Zr5Co (P4/mmm), shear strain of +1.5% between the [100] and [001] directions by HSE06 hybrid DFT → calculated band gap E_g 0.00 eV
RhCuTe4 (P2/m), uniaxially strained by -1.6% along [100] by MS-B86bl → calculated band gap E_g 0.00 eV
InGa3Al4As8 (R3m), using the InGa3Al4P8 cell parameters by DFT (PBEsol) (remark: doubtful) → mean high-frequency relative permittivity 10.53, orientationally averaged refractive index in the long-wavelength limit 3.245
Cs4Zn2SnSi (Amm2) by HSE06 hybrid DFT → cell parameter a 6.876 Å, cell parameter along the b axis 11.91 Å, lattice parameter c 8.195 Å, density 4.005 g cm⁻³, ⟨d_NN⟩ 3.145 Å
CsInTe (P3m1) by DFT (PBEsol) → bulk modulus K 16 GPa
KInCl3 (R3) by r²SCAN+D3(BJ)-ATM → mean high-frequency relative permittivity 3.192, orientationally averaged refractive index in the long-wavelength limit 1.787
CoAu5 (Cmmm) by PET-OMat-S (machine-learned potential) (remark: not the ground state; doubtful: it relaxed to a cell whose proportions differ from the given one's by over 8%) → mean atomic volume 17.0 A^3/atom
PdPtH6 (R-3), +1.6% (10-10) biaxial strain by r2SCAN meta-GGA → density of states within about 0.2 eV of the Fermi energy 0.124 states/eV per atom, total energy per atom referenced to zero strain 1.016 meV/atom, average in-plane normal stress (+ tensile, − compressive) 1.242 GPa
Y2PtAl (Amm2), using the La2PtAl cell parameters by AM05 → calculated band gap E_g 0.00 eV
AuIrSe2 (R-3m) by DFT (PBEsol) → bulk modulus K 108 GPa
LaBiAl2O6 (Imm2), uniaxially strained by +3% along [100] by HSE06 hybrid DFT → calculated E_g (direct) 5.057 eV, total energy per atom referenced to zero strain 8.877 meV/atom, uniaxial stress (tension positive) 8.499 GPa
ScZn2SbO6 (R3) by r2SCAN meta-GGA → mean high-frequency relative permittivity 4.224, orientationally averaged refractive index in the long-wavelength limit 2.055, double refraction (n_e − n_o) -0.032
La2Ti4Co3Ir (Amm2) by PET-OMat-S (machine-learned potential) → bulk modulus K 98 GPa
BaIr2Ni (R3m) by HSE06 hybrid DFT → calculated band gap E_g 0.00 eV
CuAl2Se3Br (Cm) by r2SCAN meta-GGA → electron effective mass 0.22 mₑ
KNaO (P4/nmm) by r2SCAN meta-GGA → mean high-frequency relative permittivity 2.906, orientationally averaged refractive index in the long-wavelength limit 1.705, double refraction (n_e − n_o) 0.029
Sc2TeS (R3m), -1% biaxial strain in the (11-20) plane by HSE06 hybrid DFT → mean atomic volume 20.5 A^3/atom
Sc4Ga3Si5 (Cm) by HSE06 hybrid DFT → calculated band gap E_g 0.00 eV
Cd2Mg2SeTe3 (P3m1), shear strain of +4.5% between the [1-100] and [11-20] directions by HISS+SOC → calculated E_g (direct) 2.021 eV
VCo3Ga2 (P4/mmm) by HSEsol → density of states within about 0.2 eV of the Fermi energy 0.358 states/eV per atom, shear modulus (VRH average) 92.89 GPa, VRH Young's modulus 246.8 GPa, elastic modulus C11 310.2 GPa, elastic modulus C12 223.7 GPa, elastic modulus C13 181.7 GPa
K3AgCl4 (Cmmm), on the lattice of K3NaCl4 by r2SCAN meta-GGA (remark: without LO-TO splitting) → highest phonon wavenumber at q = 0 (without LO–TO splitting) 183 cm-1
Ti2W (I4/mmm), -3% (001) biaxial strain by vdW-DF2 → mean atomic volume 17.0 A^3/atom
YRhPtPd (Pmmm) by optB88-vdW → formation energy per atom -0.82 eV per atom
InGa3Al2P6 (P3m1) by DFT (PBEsol) (remark: doubtful) → static relative permittivity 12.0
Y2Ge2O7 (C2/m), +1% biaxial strain in the (001) plane by HSE06 hybrid DFT → mean atomic volume 14.2 A^3/atom; vs experiment: unstrained Y2Ge2O7 (P43212): volume 13.01 Å³/atom (295 K, diffraction)
Sr6Ag3AlSn2 (C2), uniaxially strained by +2% along [001] by SevenNet-0 (machine-learned potential) → lowest zone-center optical phonon frequency (negative if imaginary) 45.75 cm-1
Mo6RuAg (Pm-3) by r²SCAN+D3(BJ)-ATM → formation energy per atom 0.26 eV per atom
CuSnGe2O6 (R3) by DFT-LDA → density of states within about 0.2 eV of the Fermi energy 0.250 states/eV per atom
Mg4ZnS5 (I-4m2) by r2SCAN meta-GGA → calculated E_g (direct) 3.638 eV
Ta3VRh4 (I4/mmm) by DFT-LDA → density of states within about 0.2 eV of the Fermi energy 0.853 states/eV per atom
SrRhSb (P63/mmc) by r2SCAN meta-GGA → c-axis resistivity scaling figure of merit (ρ_0λ) 33.93 10⁻¹⁶ Ω m²
Mg4ZnCdSe6 (C2/m) by DFT-LDA → directional harmonic mean hole mass ⟨1/m_h*⟩⁻¹ 0.701 mₑ